[HSE06] Pt2AgS3 (space group P-3m1): average volume per atom = 19.0 A^3/atom
[MACE-MPA-0 (machine-learned potential)] Cs2LiAuF6 (space group I4/mmm): average volume per atom = 19.5 A^3/atom
[MACE-MPA-0 (machine-learned potential)] MgHgZn2S4 (space group R3m): average volume per atom = 22.6 A^3/atom
[r2SCAN] thortveitite-type In2Si2O7: average volume per atom = 12.0 A^3/atom; vs observed: volume 11.89 Å³/atom (300 K, diffraction)
[vdW-DF3-opt1] InTaO4 (space group P21/c): average volume per atom = 12.1 A^3/atom; vs observed: InTaO4 (P2/c): volume 11.98 Å³/atom (diffraction)
[rev-vdW-DF2] HfZr2TiN4 (space group Pmm2): average volume per atom = 11.3 A^3/atom
[r2SCAN] Sr2PdPtSn6 (space group Amm2): average volume per atom = 26.3 A^3/atom
[r2SCAN+SOC] HfPd2 (space group P6/mmm): average volume per atom = 16.9 A^3/atom
[non-SCC DFTB (tight binding)] SiO2 (space group Ibam), -1.2% isotropic strain within the (010) plane: average volume per atom = 12.7 A^3/atom; vs observed: unstrained SiO2 (P3221): volume 12.55 Å³/atom (diffraction)
[HISS] Ba4Co2Ag2CN (space group I4/mmm): average volume per atom = 24.1 A^3/atom
[vdW-DF-C09] AlGaSe5 (space group I-4): average volume per atom = 24.2 A^3/atom
[SG4] BaSrNi4 (space group Immm): average volume per atom = 20.1 A^3/atom